Computed values

tetragonal Pd3Al (#127); r2SCAN meta-GGA (remark: metallic, and in good metals electrons carry most of the heat); electronic thermal conductivity by Wiedemann Franz at 300 K (PBEsol): 60 W/(m K); bulk over shear modulus: 2.78; longitudinal sound speed: 5.11 km/s; transverse sound speed: 2.52 km/s; mean sound speed: 2.83 km/s; Debye temperature: 345 K; minimum lattice thermal conductivity: 0.95 W/(m K)
monoclinic Hf4Ti2In3N3 (#15); r2SCAN meta-GGA; states at Fermi level with spin-orbit coupling: 0.41 per eV per atom
BaMg6Sn6 (Immm); r2SCAN meta-GGA; permittivity at 633 nm (ε1): -2.3; permittivity at 633 nm (ε2): 32
orthorhombic Ba3InAlSn2 (#44); r2SCAN meta-GGA; plasma frequency: 1.98 eV; rms Fermi velocity: 3.87 ×10⁵ m/s; resistivity times mean free path: 51.0 ×10⁻¹⁶ Ω m²; lowest plasma frequency: 0.66 eV; highest plasma frequency: 2.63 eV; resistivity times mean free path along best axis: 29.5 ×10⁻¹⁶ Ω m²
In3ZrS6 (P21/m); r2SCAN meta-GGA; plasma frequency: 0.95 eV; rms Fermi velocity: 3.43 ×10⁵ m/s; resistivity times mean free path: 235 ×10⁻¹⁶ Ω m²; lowest plasma frequency: 0.12 eV; highest plasma frequency: 1.63 eV; resistivity times mean free path along best axis: 84.6 ×10⁻¹⁶ Ω m²
cubic NbVMoRu (#216); r2SCAN meta-GGA; interband ε2 (0.5 eV): 102; interband ε2 (0.75 eV): 73; interband ε2 (1 eV): 67; interband ε2 (1.25 eV): 92; interband ε2 (1.5 eV): 48; interband ε2 (2 eV): 34
orthorhombic C3H9Cl3GaSb (#62); r2SCAN+rVV10; mean Bader basin volume (Ga): 12.7 Å³; mean Bader basin volume (Sb): 22.5 Å³; mean Bader basin volume (C): 13.8 Å³; mean Bader basin volume (H): 6.6 Å³; mean Bader basin volume (Cl): 33.5 Å³
monoclinic Hg2P2Se6 (#15); r2SCAN+rVV10; shear modulus: 13.3 GPa; Young's modulus: 34.1 GPa; Poisson ratio: 0.28; density: 6.11 g/cm³; hydrostatic bulk modulus: 23.2 GPa; universal anisotropy index: 2.5 [observed: density = 6.05 g/cm³ (monoclinic, directly measured, not X-ray), bulk modulus = 29.7 GPa (synchrotron powder XRD in a diamond anvil cell at room temperature)]